Q: What does PET-MAD-S 1.6+D3(BJ) (machine-learned potential) give for BaAs2H8 (No. 12) (remark: doubtful: it relaxed to a cell whose proportions differ from the given one's by over 8%)?
A: The volume is 15.7 Å³/atom.

Q: What does PET-OMat-S (machine-learned potential) give for MnFe3PtCo (Pmm2)?
A: The volume is 11.7 Å³/atom.

Q: What does PET-OMat-S (machine-learned potential) give for Pd2CuAuZn intermetallic (No. 63)?
A: The volume is 14.9 Å³/atom.

Task: estimate the MACE-MPA-0 (machine-learned potential) result for ordered Cd0.8Zn0.2S0.6Te0.4 (No. 8).
Answer: volume 28.7 Å³/atom

Task: estimate the HSE result for SrAuIn (Pnma).
Answer: volume 26.6 Å³/atom

Q: What does r2SCAN+rVV10 give for Ti2Au2AlTl (P-4m2)?
A: The volume is 19.8 Å³/atom.

Q: What does GGA-PBEsol give for ordered AlSb0.5P0.5 (No. 122)?
A: The volume is 25.7 Å³/atom.

Task: estimate the GGA-PBEsol result for AuAlSiSe4 (I-4).
Answer: volume 23.4 Å³/atom

Q: What does r2SCAN+rVV10 give for ZrNiAgSi2 (I-4m2)?
A: The volume is 15.1 Å³/atom.

Q: What does PET-OMat-S (machine-learned potential) give for LiScSe2 (P3m1)?
A: The volume is 22.8 Å³/atom.

Task: estimate the r²SCAN result for Mo4AlGeC2 (P-6m2) (-1.2% biaxial strain in the (10-10) plane).
Answer: volume 13.1 Å³/atom

Task: estimate the HSE result for Mg3Cd3S4Se2 (P3m1).
Answer: volume 25.2 Å³/atom

Q: What does Hartree-Fock+SOC give for TaP (tantalum phosphide) (No. 109) (+1% uniaxial strain along [001])?
A: The volume is 16.5 Å³/atom.

Q: What does MACE-MPA-0 (machine-learned potential) give for HfTi2Se6 (C2/m) (-0.8% biaxial strain in the (001) plane)?
A: The volume is 24.1 Å³/atom.

Q: What does PET-OMat-S+D3(BJ) (machine-learned potential) give for C4Cl6Ge2O4Ru (No. 14) (at 4 GPa)?
A: The volume is 18.0 Å³/atom.
As measured, C4Cl6Ge2O4Ru (P21/c) at ambient pressure has a volume of 22.58 Å³/atom (diffraction).

Q: What does r²SCAN give for LaY3Ag4O4 (I4mm) (+1% biaxial strain in the (100) plane)?
A: The volume is 19.4 Å³/atom.

Task: estimate the r²SCAN result for La3TiAl2O9 (lanthanum titanium aluminum oxide) (No. 164) (+1.5% biaxial strain in the (11-20) plane).
Answer: volume 11.5 Å³/atom

Task: estimate the PET-MAD-S 1.6 (machine-learned potential) result for ordered Hf2.5Ti0.5CN2 (No. 12).
Answer: volume 11.6 Å³/atom

Task: estimate the r²SCAN result for Rb3CoH6 (Fm-3m).
Answer: volume 15.3 Å³/atom

Task: estimate the rev-vdW-DF2 result for HfTaSnS6 (P3m1).
Answer: volume 21.3 Å³/atom

Task: estimate the r²SCAN result for H8NC3Cl (No. 14).
Answer: volume 9.5 Å³/atom
In experiments on it, the volume is 9.43 Å³/atom (293 K, diffraction).

Q: What does GGA-PBEsol give for thortveitite-type Mg2As2O7 (+2% uniaxial strain along [010])?
A: The volume is 11.9 Å³/atom.
In the lab, unstrained Mg2As2O7 (C2/m) shows a volume of 11.77 Å³/atom (diffraction).

Q: What does MACE-MPA-0 (machine-learned potential) give for AlB2-type MgB2?
A: The volume is 9.5 Å³/atom.
Experiment gives it a volume of 9.68 Å³/atom (diffraction).

Q: What does r²SCAN give for ordered Cd0.5Zn0.5Se0.75Te0.25 (No. 5) (-1% biaxial strain in the (001) plane)?
A: The volume is 26.8 Å³/atom.

Task: estimate the MS2 result for Sc2HfPd intermetallic (No. 123).
Answer: volume 20.2 Å³/atom

Task: estimate the GGA-PBEsol result for InGa2Al3N6 (Amm2).
Answer: volume 11.2 Å³/atom

Q: What does HSE give for Mg3Mn3Se2Te4 (No. 156)?
A: The volume is 30.8 Å³/atom.

Task: estimate the PBEsol+D3 result for LaAgPb2Al intermetallic (No. 119).
Answer: volume 24.9 Å³/atom

Task: estimate the r²SCAN result for Ca3Zn intermetallic (No. 63).
Answer: volume 34.4 Å³/atom

Task: estimate the PET-OMat-S (machine-learned potential) result for ordered CdHf0.5Ti0.5O3 (No. 146).
Answer: volume 12.9 Å³/atom

Q: What does GGA-PBEsol give for Cd2ZnS3 (cadmium zinc sulfide) (No. 139)?
A: The volume is 18.6 Å³/atom.

Q: What does r²SCAN give for Ni6BBi2 (No. 225) (-0.5% uniaxial strain along [110])?
A: The volume is 13.0 Å³/atom.